an estimate of Ce³⁺'s light (r2SCAN+U ΔSCF and a learned potential's force constants) run on orthorhombic LaLuO3 (Pnma), site: Lu finished: Ce(III) luminescence Stokes shift (est.) = 0.34 eV, predicted full width at half maximum of each of the two Ce³⁺ emission sub-bands at room temperature = 246 meV
an estimate of Ce³⁺'s light (r2SCAN+U ΔSCF and a learned potential's force constants) run on α-BaAlF5 finished: Ce(III) luminescence Stokes shift (est.) = 0.49 eV, predicted full width at half maximum of each of the two Ce³⁺ emission sub-bands at room temperature = 274 meV
an estimate of Ce³⁺'s light (r2SCAN+U ΔSCF and a learned potential's force constants) run on Rb2SrBr4 (Cmce) (remark: in a strongly distorted host) finished: Ce(III) luminescence Stokes shift (est.) = 0.18 eV, predicted full width at half maximum of each of the two Ce³⁺ emission sub-bands at room temperature = 163 meV
an estimate of Ce³⁺'s light (r2SCAN+U ΔSCF and a learned potential's force constants) run on monoclinic Li3LuBr6 (C2) finished: Ce(III) luminescence Stokes shift (est.) = 0.10 eV, predicted full width at half maximum of each of the two Ce³⁺ emission sub-bands at room temperature = 120 meV
an estimate of Ce³⁺'s light (r2SCAN+U ΔSCF and a learned potential's force constants) run on triclinic Sr3Ge2B6O16 (P-1) finished: Ce(III) luminescence Stokes shift (est.) = 0.40 eV, predicted full width at half maximum of each of the two Ce³⁺ emission sub-bands at room temperature = 261 meV
an estimate of Ce³⁺'s light (r2SCAN+U ΔSCF and a learned potential's force constants) run on tetragonal Ca2AlO3Cl (P4/nmm) finished: Ce(III) luminescence Stokes shift (est.) = 0.42 eV, predicted full width at half maximum of each of the two Ce³⁺ emission sub-bands at room temperature = 265 meV
an estimate of Ce³⁺'s light (r2SCAN+U ΔSCF and a learned potential's force constants) run on tetragonal NaBa4Ga2B8O18Br3 (P4_2nm) finished: Ce(III) luminescence Stokes shift (est.) = 0.18 eV, predicted full width at half maximum of each of the two Ce³⁺ emission sub-bands at room temperature = 172 meV
an estimate of Ce³⁺'s light (PBEsol ΔSCF and a learned potential's force constants) run on M-type LuTaO4 finished: Ce(III) luminescence Stokes shift (est.) = 0.36 eV, predicted full width at half maximum of each of the two Ce³⁺ emission sub-bands at room temperature = 270 meV
an estimate of Ce³⁺'s light (r2SCAN+U ΔSCF and a learned potential's force constants) run on YAlSe3 (P21/c) finished: Ce(III) luminescence Stokes shift (est.) = 0.22 eV, predicted full width at half maximum of each of the two Ce³⁺ emission sub-bands at room temperature = 182 meV
an estimate of Ce³⁺'s light (PBEsol ΔSCF and a learned potential's force constants) run on BaGdCl5 (C2/c) finished: Ce(III) luminescence Stokes shift (est.) = 0.14 eV, predicted full width at half maximum of each of the two Ce³⁺ emission sub-bands at room temperature = 149 meV